First-principles data

PW91 run on trigonal LaAgOS (space group P3m1) finished: atomic volume = 22 Å³ per atom [observed: LaAgOS (P4/nmm): volume 18.74 Å³/atom (diffraction)]
revPBE run on orthorhombic YNbO4 (space group Imm2) (remark: doubtful) finished: hole effective mass (harmonic mean over directions) = 4.808 m_0
vdW-DF-cx run on orthorhombic Cr2NbN3 (space group Immm) finished: atomic volume = 9 Å³ per atom
SevenNet-0+D3(BJ) (machine-learned potential) run on monoclinic ScTaO4 (space group P21) finished: VRH shear modulus G = 88.72 GPa, Young's modulus E in the Hill approximation = 228.5 GPa, Poisson's ratio from the Hill-averaged bulk and shear moduli = 0.288, longitudinal wave velocity of the polycrystalline aggregate = 6.367 km s⁻¹, transverse acoustic velocity v_T in polycrystalline form = 3.476 km s⁻¹, Debye temperature from elastic constants = 520.1 K